InGa4AlN6 (Cm, monoclinic) by LDA => cell volume per atom 11.6 Å^3/atom
Ba2ZrTiO6 (P4/mmm, tetragonal) by MACE-MPA-0+D3(BJ) (machine-learned potential) => cell volume per atom 14.0 Å^3/atom
gamma-gallium selenide (R3m, rhombohedral), +0.75% equibiaxial strain in (0001) by MACE-MPA-0+D3(BJ) (machine-learned potential) => ΔE vs. the undeformed cell 0.920 meV atom⁻¹, average in-plane stress (tensile positive) 0.783 GPa
InAlP2 (P-4m2) by HSEsol => theoretical lowest direct bandgap 2.459 eV [measured: In0.5Al0.5P (zincblende random alloy, F-43m): smallest direct gap = 2.6 eV (film, low-temperature optical absorption)]